Co$_2$ReGe (space group Fm$\bar{3}$m, No. 225), on the lattice of MnCo2Ge by LDA => magnetic moment 0.17 μ_B/atom
CaLa$_2$BaS$_5$ (space group I4/mcm, No. 140) by r²SCAN => average volume per atom 26.7 Å^3/atom
AgAu$_5$ (space group P$\bar{6}$2m, No. 189) by GGA-PBEsol => formation energy from the elements -0.02 eV per atom
Al$_6$Ba$_4$O$_{12}$Se (space group I$\bar{4}$3m, No. 217) by GGA-PBEsol => static dielectric constant 8.1
Ga$_4$TeSe$_5$ (space group C2, No. 5) by GGA-PBEsol => average volume per atom 22.3 Å^3/atom
NiCuRb$_2$Cl$_6$ (space group P$\bar{3}$m1, No. 164) by HSE12s => maximum local spin moment 1.726 Bohr magnetons
CuAuLu$_2$ (space group Pmc2$_1$, No. 26) by PET-MAD-S 1.6 (machine-learned potential) => bulk modulus B 86 GPa
Sr$_2$NF (space group Fd$\bar{3}$m, No. 227) by HSE06 => calculated smallest valence-to-conduction band gap at the same k-point 2.481 eV
beta-Mn2V2O7 (space group C2/m) by HSE06 => lattice parameter along the a axis 6.765 Å, b lattice parameter 8.718 Å, c-axis length 4.947 Å, density 3.801 g/cc, average nearest-neighbour interatomic distance 1.772 Å, conventional unit-cell parameter β 104.1 °; vs experimental value: a = 6.71, b = 8.726, c = 4.97 Å (on the paper's own axes), density = 3.8 g/cm³ (thortveitite type, X-ray)
GaNiPdMn (space group I$\bar{4}$m2, No. 119), +1% biaxial strain in the (001) plane by PET-OMat-S (machine-learned potential) => average volume per atom 13.5 Å^3/atom
Ni$_7$Ge$_3$Si (space group P$\bar{6}$m2, No. 187) by SevenNet-l3i5 (machine-learned potential) => single-crystal elastic constant C44 30.49 GPa, VRH Poisson's ratio 0.402, isotropic aggregate V$_P$ 5.337 km/s, aggregate shear-wave velocity V$_S$ 2.156 km/s, elastic Debye temperature θ$_D$ 316.2 K
Co$_6$TiSi$_5$ (space group Cmmm, No. 65), at 6 GPa by r²SCAN (remark: doubtful) => average volume per atom 10.6 Å^3/atom
Ag7Zr6F31 (space group R-3) by r²SCAN => average volume per atom 12.5 Å^3/atom; vs experimental value: volume = 12.61 Å³/atom (diffraction)
AlPt$_5$ (space group P4/mmm, No. 123) by PET-OMat-S (machine-learned potential) => average volume per atom 15.2 Å^3/atom
MnCr2B4 (space group Immm) by GGA-PBEsol => formation energy from the elements -0.46 eV per atom
BiCr$_2$Te$_6$ (space group P$\bar{3}$1m, No. 162), spins ferromagnetic by HSE06 => magnetic moment 0.52 μ_B/atom
orthorhombic SnCa$_2$ by r²SCAN => average volume per atom 32.0 Å^3/atom
Al$_2$W$_2$Ti (space group P4/mbm, No. 127) by MS-B86bl => density of states N(E) averaged over approximately E$_F$ ± 0.2 eV 0.365 states/eV per atom
Cd$_3$MgTe$_4$ (space group I$\bar{4}$2m, No. 121), +0.75% biaxial strain in the (110) plane by GGA-PBEsol => electron effective mass 0.09 m_e
In$_2$WOF$_5$ (space group I4mm, No. 107) by optPBE-vdW => density of states N(E) averaged over approximately E$_F$ ± 0.2 eV 0.614 states/eV per atom
AlInAs$_2$ (space group P3m1, No. 156), -1% biaxial strain in the (11-20) plane by r²SCAN => average volume per atom 25.2 Å^3/atom
B2 ZnY (space group Pm-3m) by PET-OMat-S (machine-learned potential) => average volume per atom 22.9 Å^3/atom; vs experimental value: volume = 22.90 Å³/atom (diffraction)
Hf3Zr3PtCu (space group R3) by r²SCAN => bulk modulus B 126 GPa
Ta2Mo4C3 (space group Cm) by PET-OMat-S (machine-learned potential) => formation energy from the elements -0.31 eV per atom
HfSnSSe$_3$ (space group Pm, No. 6) by rVV10 => minimum optical phonon frequency ω$_{min}$ at the Γ point (imaginary modes negative) 41.92 cm⁻¹
C$_5$H$_5$Cl$_3$Ti (space group P2$_1$/m, No. 11), at 0.5 GPa by r2SCAN+D3(BJ) => average volume per atom 13.5 Å^3/atom; vs experimental value: C5H5Cl3Ti (P21/m) at ambient pressure: volume = 14.71 Å³/atom (296 K, diffraction)
RuTi$_2$PbO$_6$ (space group Fm$\bar{3}$m, No. 225), at 8 GPa by LDA => magnetic moment 0.40 μ_B/atom
NiHf$_2$Si$_2$ (space group C2/m, No. 12), -1.2% biaxial strain in the (001) plane by r²SCAN => density of states N(E) averaged over approximately E$_F$ ± 0.2 eV 0.495 states/eV per atom, strain energy 4.358 meV per atom, mean biaxial stress (tension positive) -3.977 GPa
CoPt2Zn (space group P4mm) by SevenNet-0 (machine-learned potential) => average volume per atom 14.0 Å^3/atom
C$_{12}$H$_8$N$_2$Te$_4$ (space group P$\bar{1}$, No. 2) by MS0 => density of states N(E) averaged over approximately E$_F$ ± 0.4 eV 0.080 states/eV per atom
V$_4$NbZr (space group Cm, No. 8) by optPBE-vdW => density of states N(E) averaged over approximately E$_F$ ± 0.4 eV 1.516 states/eV per atom
MnCsBr$_3$ (space group Pm$\bar{3}$m, No. 221) by DD-RSH-CAM => magnetic moment 0.00 μ_B/atom